ordered In0.5Al0.5P0.5As0.5 (Pmm2) was studied in r²SCAN, where its lowest optical phonon frequency at Γ (imaginary shown as negative) equals 85.41 cm⁻¹.
Cu3 Ti1 (Pm-3m) was studied in r²SCAN, where its Hill-averaged shear modulus G_H equals 26.96 GPa, its isotropic Young's modulus in the Voigt–Reuss–Hill (VRH) scheme equals 75.97 GPa and its ν_VRH equals 0.409.
Within r²SCAN, Co1 Pt4 (I4/mmm) (ferromagnetic) is found to have a total magnetic moment per atom of 0.69 Bohr magnetons per atom.
Within rVV10, C4H7BrINS2 (Cc) is found to have an average volume per atom of 13.9 Å3/atom. In experiments on it, the volume is 14.56 Å³/atom (293 K, diffraction).